crystal	space group	experimental value	theory	bulk modulus K [GPa]
La2SnTe	I41/amd	-	DFT (r2SCAN)	51
tetragonal TiZrSb	I4/mmm	-	DFT (r2SCAN)	120
rhombohedral ZrYN₂	R-3m	-	DFT (r2SCAN)	216
orthorhombic InCu₂Se₂S	Cmc2₁	-	DFT (r2SCAN)	69
MnGa2	P4/mmm	-	DFT (r2SCAN)	84
Ta2Fe3Ge	P63/mmc	-	DFT (r2SCAN)	192
double perovskite RuLa₂NaO₆	-	-	DFT (r2SCAN)	116
tetragonal In₅IrTb	P4/mmm	-	DFT (r2SCAN)	84
monoclinic Al₅Mn	C2/m	-	DFT (r2SCAN)	89
tetragonal GaCo₅Mn₄	P4/mmm	-	DFT (r2SCAN)	191
tetragonal AuTa	P4/mmm	-	DFT (r2SCAN)	213
cubic GaFe₁₀B₃	Fm-3m	-	DFT (r2SCAN)	186
triclinic Nb₂Ti₃Ni₃Li₄O₁₆	P1	-	r2SCAN+U	115
CaCl2-type platinum dioxide	-	PtO2 (Pa-3): bulk modulus = 314 GPa	DFT (r2SCAN)	237
orthorhombic Al₂CoMn₂B₂	Cmmm	-	DFT (r2SCAN)	147
hexagonal GaNiY₃S₇	P6₃	-	DFT (r2SCAN)	67